DFT results

tetragonal AuTaF<sub>6</sub> (space group P4<sub>2</sub>/mcm) was studied in PBEsol (remark: without LO-TO splitting), where its highest zone-center phonon frequency equals 673 cm⁻¹. Within PBEsol, orthorhombic La<sub>3</sub>Pb<sub>4</sub> (space group Immm) is found to have a formation energy of -0.49 eV per atom. As measured, La3Pb4 (phase not stated) has a formation enthalpy of -448.1 kJ/mol, or -0.6635 eV/atom (direct isoperibol calorimetry). Within HSE06, tetragonal CoAu<sub>2</sub>Ni<sub>2</sub> (space group I4mm) (on the lattice of CoPd2Ni2) is found to have a calculated band gap of 0.00 eV. Within LDA, Fe4STe3 (space group P4mm) (+4.5% biaxial strain in the (001) plane) is found to have a net magnetic moment of 0.57 μB per atom. Within r²SCAN, SrNiPdGe (space group P-6m2) (on the lattice of SrNiPdSi) is found to have a density of states within about 0.2 eV of the Fermi level of 0.541 states/eV per atom. Within r²SCAN, NiNbO3 (space group R-3c) is found to have a refractive index at 589 nm of 2.112 and a refractive index at 193 nm of 1.841. Within LDA, stannite copper cadmium tin selenide is found to have a volume of 23.4 Å³ per atom. Measurements on it find a volume of 24.26 Å³/atom (diffraction). defect chalcopyrite HgIn<sub>2</sub>Te<sub>4</sub> was studied in PBEsol+D3, where its hole mass (harmonic mean over directions) equals 0.110 m_e. Within PET-OMat-S+D3(BJ) (machine-learned potential), orthorhombic Ag<sub>3</sub>PSe<sub>4</sub> (space group Pmn2<sub>1</sub>) (+3% biaxial strain in the (001) plane, other dimensions held) is found to have an energy relative to the unstrained cell of 13.09 meV/atom and a mean in-plane stress, positive in tension of 2.752 GPa. Within optB88-vdW, monoclinic Al<sub>3</sub>In<sub>2</sub>P<sub>2</sub>Sb<sub>3</sub> (space group Cm) is found to have a hole mass (harmonic mean over directions) of 0.156 m_e. Within MACE-MPA-0 (machine-learned potential), UGeS (space group P4/nmm) is found to have a volume of 19.6 Å³ per atom. In experiments on it, the volume is 20.11 Å³/atom (diffraction). Within r²SCAN, trigonal ScInTe<sub>2</sub> (space group P-3m1) is found to have a volume of 31.5 Å³ per atom. 2H-WSe2 (space group P63/mmc) (+3.38% shear strain between [11-20] and [1-100]) was studied in r2SCAN+rVV10 (remark: doubtful), where its mean electron effective mass equals 0.51 electron masses. rhombohedral Sn<sub>5</sub>C<sub>4</sub>O (space group R-3m) was studied in PBEsol, where its volume equals 13.8 Å³ per atom. TaMo3Pt2Co2 (space group Fmm2) was studied in optB88-vdW (remark: doubtful: it includes the strain energy of another functional's geometry), where its formation energy equals -0.22 eV per atom. orthorhombic Sn<sub>2</sub>Pb<sub>3</sub>Si<sub>3</sub> (space group Amm2) was studied in PBEsol, where its formation energy equals 0.33 eV per atom. lithium niobate-type zinc metagermanate (at 3 GPa) was studied in PBEsol, where its mean electron effective mass equals 0.23 electron masses. YRuPO (space group P4/nmm) (+1% biaxial strain in the (001) plane, other dimensions held) was studied in HSE06, where its density of states within about 0.2 eV of the Fermi level equals 0.234 states/eV per atom. Within HSE06+BSE, BaSrZr2O6 (space group R3m) (at 20 GPa) is found to have a refractive index at 589 nm with excitons of 2.199. tetragonal Sr2LaRuO6 (space group No. 123) was studied in MVS, where its largest spin moment on one atom equals 2.286 μB. cubic KVN<sub>2</sub> (space group Fd-3m) was studied in PET-MAD-S 1.6 (machine-learned potential), where its longitudinal speed of sound in a polycrystal equals 7.451 km/s, its transverse speed of sound in a polycrystal equals 3.537 km/s and its elastic Debye temperature equals 458.4 K. rhombohedral BiOF (bismuth oxide fluoride) (space group R-3m) (+4.5% shear strain between [1-100] and [0001]) was studied in HSE06+D3 (remark: doubtful), where its hole mass (harmonic mean over directions) equals 1.642 m_e. monoclinic AuPb<sub>4</sub>P<sub>2</sub> (space group C2/m) was studied in LDA (remark: doubtful: it includes the strain energy of another functional's geometry), where its formation energy equals 0.13 eV per atom. Within rSCAN, tetragonal HfVF<sub>6</sub> (space group I4/mmm) is found to have a largest spin moment on one atom of 2.680 μB.